Computed values

At the r2SCAN+U level, BaCrP<sub>2</sub>O<sub>7</sub> in No. 2 shows a largest phonon frequency in the Brillouin zone of 1252 cm-1, a highest longitudinal-optic mode frequency at the Brillouin zone centre of 1251 cm-1, a mean phonon frequency of 470 cm-1, a Debye temperature from the mean lattice vibrational frequency of 902 K, a largest gap in the vibrational density of states (VDOS) of 125 cm-1 and an energy of zero-point lattice vibrations of 87.4 meV/atom.
At the r2SCAN+rVV10 level, ScPSe<sub>2</sub>S<sub>2</sub> in No. 2 (temperature: 600 K) shows a median heat-carrier speed in the least thermally conductive direction of 1.2 km s⁻¹ and a median heat-carrier lifetime in the least thermally conductive direction of 11 ps.
When BiNiO3 (triclinic distorted perovskite, P-1) is measured, the band gap is 1.1 eV (powder, soft X-ray emission and absorption). According to r2SCAN+U, BiNiO3 in R3 has a calculated E<sub>gap</sub> of 0.92 eV.
At the r²SCAN level, BaSbF<sub>7</sub> in No. 2 shows a Sb–F nearest-neighbor distance of 1.89 Å and a Ba–F nearest-neighbor distance of 2.54 Å.
At the r²SCAN level, MnSc<sub>2</sub>Se<sub>4</sub> (manganese scandium selenide) in No. 12 (temperature: 600 K) shows a wavenumber below which vibrational modes carry 50% of the heat current of 56 cm-1 and a wavenumber below which vibrational modes carry 90% of the heat current of 177 cm-1.
At the r2SCAN+SOC level, holes in Mg<sub>3</sub>HgS<sub>4</sub> (magnesium mercury sulfide) in No. 215 shows a thermoelectric power at 300 K and a carrier density of 1e+18 cm⁻³ of 689 μV/K, a thermoelectric power at 300 K and a carrier density of 1e+19 cm⁻³ of 492 μV/K, a thermoelectric power at 300 K and a carrier density of 1e+20 cm⁻³ of 298 μV/K and a thermoelectric power at 300 K and a carrier density of 1e+21 cm⁻³ of 132 μV/K.
According to r2SCAN+rVV10, Ba<sub>4</sub>In<sub>2</sub>Se<sub>2</sub>S<sub>5</sub> in No. 127 (temperature: 300 K) has an a-axis lattice thermal conductivity of 1.4 W m-1 K-1, a lattice thermal conductivity along the b axis of 1.4 W m-1 K-1 and a c-axis lattice thermal conductivity of 1.4 W m-1 K-1.
At the r²SCAN level, MgIn<sub>2</sub>GeN<sub>4</sub> in No. 121 (remark: signs depend on the cell's orientation) shows a piezoelectric coefficient e14 of -0.57 C/m² and a piezoelectric coefficient e36 of -0.71 C/m².